Simulation summary

Compound  Symmetry  Case  Theory  Remark  Result  lab value
Hf4RhIn  P4/mmm  +2.4% biaxial strain in the (001) plane  r2SCAN meta-GGA  -  calculated E$_{gap}$ 0.00 eV  -
NaLiSrSe2  P3m1  -  HSE06 hybrid DFT  -  calculated E$_{gap}$ 3.63 eV  -
BaAgZn$_{2}$Ga  Imm2, orthorhombic  external pressure of 2 GPa  DFT-LDA  -  calculated E$_{gap}$ 0.00 eV  -
V$_{2}$W$_{3}$C$_{5}$  Amm2, orthorhombic  -  r2SCAN meta-GGA  -  mean density of states in a window of roughly ±0.2 eV centred on E$_{F}$ 0.592 states/eV per atom  -
CdZr2N  R-3m  -  MS-PBEl  doubtful: it includes the strain energy of another functional's geometry  ΔE$_{f}$ -0.97 eV per atom  -
Al$_{2}$STe$_{2}$  Imm2, orthorhombic  in the unit cell of Ga$_{2}$STe$_{2}$  HSE06 hybrid DFT  -  calculated E$_{gap}$ 3.25 eV  -
ScHfZnGa  P4mm  -  PET-OMat-S (machine-learned potential)  without LO-TO splitting  top zone-centre optical mode 215 cm⁻¹  -
NiRh4Al5  P4/m  -  GGA-PBEsol  -  calculated E$_{gap}$ 0.00 eV  -
LaPtSb  P6$_{3}$mc, hexagonal  -  DFT-LDA  -  volume per atom 24.0 Å³/atom  -
Li$_{2}$RhSb  F$\bar{4}$3m, cubic  -  HSE06 hybrid DFT  -  ΔE$_{f}$ -0.67 eV per atom  -
CaHg$_{2}$ZnS$_{4}$  P3m1, trigonal  -  r2SCAN meta-GGA  -  frequency of the lowest Γ-point optical mode (negative values denote imaginary frequencies) 17.90 cm⁻¹; directionally averaged lattice thermal conductivity κ$_{L}$ at 300 K 0.972 W/mK; phonon thermal conductivity perpendicular to the c-axis at 300 K 1.228 W/mK; direction-averaged lattice contribution to the thermal conductivity at 300 K with every element isotopically pure 0.977 W/mK  -
SiGe$_{2}$  Cm, monoclinic  -  GGA-PBEsol  -  calculated E$_{gap}$ 0.44 eV  -
Zr$_{2}$Ti$_{2}$BiSb  I4mm, tetragonal  -  PET-OMAD-S (machine-learned potential)  -  ΔE$_{f}$ -0.53 eV per atom  -
alpha-SnS  -  +1% equibiaxial strain in (100)  AM05  -  calculated lowest direct bandgap 1.205 eV  unstrained SnS (orthorhombic alpha, Pnma): smallest direct gap = 1.5 eV
PtNiSi$_{2}$  Pmc2$_{1}$, orthorhombic  -  HSE06 hybrid DFT  -  mean density of states in a window of roughly ±0.2 eV centred on E$_{F}$ 0.184 states/eV per atom  -
Zn$_{2}$CdAl$_{3}$Bi$_{3}$Te$_{3}$  Cm, monoclinic  -  HSE06 hybrid DFT  -  ΔE$_{f}$ -0.31 eV per atom  -
IrPt$_{2}$Ni  Pmmm, orthorhombic  -  r2SCAN meta-GGA  doubtful  ΔE$_{f}$ 0.02 eV per atom  -
NbMoCu$_{2}$Al$_{4}$  P$\bar{4}$m2, tetragonal  -  HSE12s  -  mean density of states in a window of roughly ±0.2 eV centred on E$_{F}$ 0.427 states/eV per atom  -
ordered Cd$_{0.2}$Hg$_{0.8}$Te  I$\bar{4}$, tetragonal  -  GGA-PBEsol  -  elastic constant C$_{44}$ 20.41 GPa; ν$_{H}$ 0.350; polycrystalline P-wave velocity 2.843 km s⁻¹; S-wave velocity of the polycrystalline material 1.367 km s⁻¹; θ$_{D}$ from the mean sound velocity 140.7 K  -
RuO2  P42/mnm  +3% biaxial strain in the (110) plane  SevenNet-l3i5 (machine-learned potential)  -  strain-induced change in total energy 33.01 meV atom⁻¹; average in-plane normal stress (+ tensile, − compressive) 15.76 GPa  -
Zr$_{6}$NiGa$_{2}$  P$\bar{6}$2m, hexagonal  external pressure of 6 GPa  WC  -  volume per atom 18.5 Å³/atom  -
LiAg$_{2}$Ge  Fm$\bar{3}$m, cubic  -  GGA-PBEsol  -  mean density of states in a window of roughly ±0.2 eV centred on E$_{F}$ 0.243 states/eV per atom; Fermi velocity averaged over the Fermi surface 10.39 10⁵ m/s; orientationally averaged unscreened plasma frequency 6.635 eV; direction-averaged resistivity scaling figure of merit (ρ$_{0λ}$) 11.68 10⁻¹⁶ Ω m²  -
AlRh$_{6}$Si$_{4}$  P$\bar{6}$m2, hexagonal  -  PET-MAD-S 1.6 (machine-learned potential)  -  K$_{0}$ 203 GPa  -
ScTiFe2Re2  Imm2  -  HSE06 hybrid DFT  doubtful: it includes the strain energy of another functional's geometry  formation energy referenced to the F$\bar{4}$3m phases of ScTiFe$_{4}$ and ScTiRe$_{4}$ 34.00 meV atom⁻¹  -
YSc$_{2}$InN  P4/mmm, tetragonal  +0.75% [110] uniaxial strain  GGA-PBEsol  without LO-TO splitting  top zone-centre optical mode 484 cm⁻¹  -
ordered Cd$_{0.25}$Hg$_{0.5}$Zn$_{0.25}$S  Cm, monoclinic  -1.5% [100] uniaxial strain  evGW@r2SCAN  -  calculated lowest direct bandgap 1.379 eV  -
PtTe$_{5}$  Cmmm, orthorhombic  -  HSE06 hybrid DFT  -  mean density of states in a window of roughly ±0.2 eV centred on E$_{F}$ 0.239 states/eV per atom  -
In$_{3}$SbS$_{2}$  Fmmm, orthorhombic  -  HSE06 hybrid DFT  -  calculated E$_{gap}$ 0.00 eV  -
NaZr$_{2}$BiTe$_{2}$  R$\bar{3}$m, rhombohedral  external pressure of 3 GPa  GGA-PBEsol  -  mean density of states in a window of roughly ±0.2 eV centred on E$_{F}$ 0.425 states/eV per atom  -
BaSnWO6  P312  -  GGA-PBEsol  -  isotropic shear modulus μ (Hill approximation) 34.79 GPa; modulus of elasticity (Hill average) 92.13 GPa; elastic constant C$_{11}$ 193.2 GPa; elastic constant C$_{12}$ 105.2 GPa; elastic constant C$_{13}$ 48.90 GPa  -
L12 MnNi$_{3}$  Pm$\bar{3}$m, cubic  +0.8% equibiaxial strain in (001)  r2SCAN meta-GGA  -  crystallographic density D$_{x}$ 8.529 g/cm³; average nearest-neighbor distance 2.508 Å; shortest center-to-vertex distance in the Ni coordination polyhedron 2.508 Å; distance from nickel to the furthest atom in its first coordination sphere 2.529 Å; relative change in the (001) interplanar spacing -0.887 %  -
Mg2AgAlSe4  I-42m  -  GGA-PBEsol  -  K$_{0}$ 54 GPa  -